Calculated properties

GGA-PBE predicts that pyrophanite (MnO3Ti) (remark: not the ground state) has a mean atomic volume of 11.0 Å³/atom. As measured, MnO3Ti (R-3) has a volume of 10.89 Å³/atom (diffraction).

PET-OMat-S (machine-learned potential) gives hexagonal ordered In0.5Al0.5N (P-6m2) a mean atomic volume of 12.9 Å³/atom.

MACE-MPA-0 (machine-learned potential) gives tetragonal Bi2P2Zn4Zr (P4/mmm) a stiffness matrix element C44 of 16.71 GPa.

GGA-PBE gives ScYAl2O6 (Imm2) a mean atomic volume of 10.1 Å³/atom.

DFT-LDA predicts that hexagonal BrMnN (P-6m2) (at p = 3 GPa) (remark: not the ground state) has a calculated band-gap energy of 0.00 eV.

GGA-PBE gives orthorhombic intermetallic MnFePtPd (Pmmm) (remark: not the ground state) an enthalpy of formation of -0.17 eV atom⁻¹.

GGA-PBEsol gives rhombohedral BBi2O6Sc (R3) a harmonic mean of the directional hole effective masses of 1.375 m_e.

GGA-PBEsol gives orthorhombic ordered Ba0.5Sr0.5HfO3 (Imm2) (at p = 20 GPa) (remark: without LO-TO splitting) a top zone-centre optical mode of 905 cm^-1.

r²SCAN+rVV10 predicts that rhombohedral intermetallic MnCo3PbGa3 (R3) has a net magnetic moment μ of 0.69 μB/atom.

PET-OMat-S (machine-learned potential) predicts that In2GaSb3 (P3m1) (remark: without LO-TO splitting) has a top zone-centre optical mode of 191 cm^-1.

PET-OMAD-S (machine-learned potential) predicts that Cu3Au-type Pt3Zn has a B0 of 214 GPa.

DFT-LDA predicts that HgTe (F-43m) (-0.8% uniaxial strain along [110]) has a strain energy Es of 0.261 meV atom⁻¹ and an applied uniaxial stress (σ > 0 for tension) of -0.310 GPa.